Calculated properties

r²SCAN run on ThAu2P2 (P-3m1) finished: formation energy = -0.75 eV per atom
r²SCAN run on Zr₃PN (Cmcm) finished: colour CIELAB (L*) = 78, colour CIELAB (a*) = 0.00, colour CIELAB (b*) = 5, colour CIELAB (C*) = 5
HSE run on Cs₃K₂P₄ (C2/m) finished: calculated band gap = 0.60 eV
r²SCAN run on Ca₃AgGa₂ (Cmmm) finished: nearest neighbours (Ca–Ga) = 3.15 Å, nearest neighbours (Ca–Ag) = 3.17 Å
r²SCAN run on Mg₂NiGe₂ (C2/m) finished: colour CIELAB (L*) = 75, colour CIELAB (a*) = -1, colour CIELAB (b*) = -4, colour CIELAB (C*) = 4
r2SCAN+rVV10 run on IrBrCl₆ (C2/c) finished: electrons per atom (filled shells, Ir 5d) = 6.9, band centre from the valence band top (filled shells, Ir 5d) = -3.89 eV, electrons per atom (filled shells, Br 4p) = 4.8, band centre from the valence band top (filled shells, Br 4p) = -2.16 eV, electrons per atom (filled shells, Cl 3p) = 5.2, band centre from the valence band top (filled shells, Cl 3p) = -2.58 eV
r²SCAN run on Ca₂B₈O₁₃(OH)₂ (P-1) finished: hole mass (at 19° from [101]) = 8.0 m_e, hole mass (at 19° from [11−1]) = 37 m_e, hole mass (at 23° from [1−1−1]) = 39 m_e
r2SCAN with spin–orbit coupling run on Fr₂NaSb (P6₃/mmc) finished: valence spin splitting = 0.00 meV, valence spin splitting coefficient α = 0.00 eV Å, conduction spin splitting = 0.00 meV, conduction spin splitting coefficient α = 0.00 eV Å
r²SCAN run on Sr₅Al₅Bi (P-6m2) finished: field gradient Vzz (Bi) = -3.62 ×10²¹ V/m², field gradient's asymmetry (Bi) = 0.00, quadrupole coupling size (Bi) = 36.9 MHz, highest NQR line (Bi) = 6.15 MHz
r2SCAN+U run on K2Mn3V2O8(OH)2 (C2/m) finished: elastic constant (C46) = -3.9 GPa
r²SCAN run on Sr6Y2Ga4O15 (C2) finished: distance to the next valence band = 0.01 eV
r²SCAN run on BaGaTaO5 (C2/c) finished: distance to the next valence band = 0.07 eV
r²SCAN run on V₅Sn (Cmmm) finished: electrons per atom (filled shells, V 3d) = 4.0, band centre from the Fermi level (filled shells, V 3d) = -1.61 eV, electrons per atom (filled shells, Sn 5s) = 1.3, band centre from the Fermi level (filled shells, Sn 5s) = -8.68 eV, electrons per atom (filled shells, Sn 5p) = 3.2, band centre from the Fermi level (filled shells, Sn 5p) = -3.73 eV
r²SCAN run on MgRuSb (Pnma) finished: states at the Fermi level = 0.50 per eV per atom
r²SCAN run on Ag5AuZn2 (Pbam) finished: mean Bader basin volume (Ag) = 17.0 Å³, mean Bader basin volume (Au) = 20.3 Å³, mean Bader basin volume (Zn) = 13.3 Å³
r²SCAN run on ScMnSi (P4/nmm) finished: states at the Fermi level per eV per atom of its element (Sc 3d) = 0.78, states at the Fermi level per eV per atom of its element (Mn 3d) = 0.92, states at the Fermi level per eV per atom of its element (Si 3p) = 0.15
r²SCAN run on Ca₄Pd₂Ga₃ (C2/m) finished: colour CIELAB (L*) = 84, colour CIELAB (a*) = -2, colour CIELAB (b*) = 10, colour CIELAB (C*) = 10
HSE run on CeMgPdGe2 (I-4m2) finished: calculated band gap = 0.00 eV
r²SCAN run on LaPdAl2 (Cmcm) finished: nearest neighbours (Pd–Al) = 2.54 Å, nearest neighbours (La–Pd) = 3.10 Å
r²SCAN run on Ti₆Al₂N (P-3m1) finished: states at the Fermi level = 0.39 per eV per atom
r²SCAN run on UPd₂Ge₂ (I4/mmm) finished: sizes of spin moments (with spin-orbit coupling, U) = 2.38 μB
r²SCAN run on Sr₂SnF₈ (C2/m) finished: elastic constant (C44) = 17.0 GPa, elastic constant (C55) = 44.9 GPa, elastic constant (C66) = 9.2 GPa, elastic constant (C15) = -10.2 GPa, elastic constant (C25) = 11.9 GPa, elastic constant (C35) = 0.8 GPa
r²SCAN run on Ag5SnSe5 (C2/m) finished: permittivity at 633 nm (ε1) = 5.2, permittivity at 633 nm (ε2) = 6.3
r²SCAN run on RhPd₂Bi₄ (C2/m) finished: mean Bader charge (Rh) = -0.51 e, mean Bader charge (Pd) = -0.48 e, mean Bader charge (Bi) = 0.37 e
r²SCAN run on CmHTe (P-6m2) finished: electron effective mass = 0.52 electron masses
r²SCAN run on Ag₂Au₃Sb (Cmmm) finished: mean interband ε2 from 800 to 2500 nm = 42
GW (G0W0 from HSE06) run on tetragonal SnO finished: calculated band gap = 0.77 eV; vs observed: band gap 0.7 eV
r²SCAN run on MoCrCoIr (Pmmm) finished: bulk modulus = 208 GPa
r²SCAN run on Mg₄Pd₁₅Te (P4/mmm) finished: mean interband ε2 from 800 to 2500 nm = 46
r²SCAN run on CaSc₂O₄ (Fd-3m) finished: mean Bader charge (Ca) = 1.57 e, mean Bader charge (Sc) = 2.08 e, mean Bader charge (O) = -1.43 e
r²SCAN run on RhPt₉Al₂ (P4/mmm) finished: elastic constant (C11) = 329 GPa, elastic constant (C12) = 214 GPa, elastic constant (C13) = 206 GPa, elastic constant (C33) = 339 GPa, elastic constant (C44) = 94.8 GPa, elastic constant (C66) = 104 GPa
r²SCAN run on Hf₆RhSb₂ (P-62m) finished: interband ε2 (3 eV) = 14, interband ε2 (5 eV) = 11